Task: estimate the r²SCAN+rVV10 result for Au$_2$ReCl$_6$ (I4/m).
Answer: atomic volume 26 Å³ per atom

Task: estimate the HSEsol result for CuPN$_2$ (I-42d).
Answer: ΔE$_f$ -0.4 eV per atom

Q: What does r²SCAN+rVV10 give for MoP$_3$S$_2$ (P-3m1)?
A: The bulk modulus is 43 GPa.

Task: estimate the r²SCAN+rVV10 result for β-HfNBr.
Answer: computed band gap E$_g$ 2.1 eV

Q: What does r2SCAN meta-GGA give for rutile-type CoF$_2$?
A: The largest site-resolved magnetic moment is 2.59 μ_B, the magnetization is 0.00 T and the energy of the lowest non-ferromagnetic order relative to the ferromagnetic state is -15.9 meV per magnetic atom.
In the lab, it shows an ordered moment of 2.57 μB (for Co, at a low temperature).

Task: estimate the r2SCAN meta-GGA result for LiNi2Si2 (I4/mmm).
Answer: G 37 GPa and E 101 GPa

Q: What does r²SCAN+rVV10 give for 2H-barium nickelate (P6<sub>3</sub>/mmc, no. 194)?
A: The mass per unit volume is 6.24 g/cc and the atomisation energy per atom is 5.16 eV per atom.

Task: estimate the r2SCAN meta-GGA result for Sr2Ru3O9(OH) (Cm).
Answer: computed band gap E$_g$ 0.1 eV